DFT results

Formula, Symmetry, Case, Method, Remark, Result, experiment
RbKNa2Bi2Si2O7(CO3)2, "P2, monoclinic", pH: 7, "a Pourbaix diagram (r²SCAN+rVV10, with tabulated energies of ions and oxides)", -, "driving force to decompose in water at pH 7 and 1.23 V 0.16 eV per atom; share of its atoms other than O and H that dissolve or leave as gas at pH 7 and 1.23 V 70 %; volume of the solids with oxygen that it turns into at pH 7 and 1.23 V, over its own 0.3", -
Cu6SnO8 (331), "Fm-3m, cubic", -, r²SCAN+U+rVV10, -, surface energy 1.4 J/m2, -
PtGe4, "Ccce, orthorhombic", -, DFT (r2SCAN), -, density 9.07 g/cm³; energy above competing phases 161 meV/atom; cohesive energy 4.27 eV/atom; states at Fermi level 0.16 per eV per atom, -
GdAgMg14Se16, "Fmm2, orthorhombic", -, DFT (r2SCAN), the magnetic order is undecided, largest atomic moment 0.90 μB; magnetisation 0.02 T, -
LiMg2AlF8 (110), "P-42_1m, tetragonal", -, DFT (r2SCAN), -, surface energy 0.8 J/m2, -
CaCu3Ga, I4mm, (103) surface, DFT-PBEsol, -, surface energy 0.9 J/m2, -
Fe6GaTe2, Cmcm, -, DFT (r2SCAN), -, formation energy 0.0 eV/atom, -
Ta3Sb, "Pm-3n, cubic", -, DFT (r2SCAN), -, shear modulus 92 GPa; Young's modulus 239 GPa, -
ZrAl2Sn (111), "I4/mmm, tetragonal", -, DFT (r2SCAN), -, work function 4.1 eV, -
DyMn4Al8, I4/mmm, -, DFT (r2SCAN), 4f levels left out, calculated band gap 0.0 eV, -
Fe2O3, C2/m, -, hybrid DFT (HSE06), -, calculated band gap 3.2 eV, Fe2O3 (α): band gap = 2.2 eV (n-type)
Fe4Ge2B, I4/mcm, -, DFT (r2SCAN), -, shear modulus 69 GPa; Young's modulus 171 GPa, -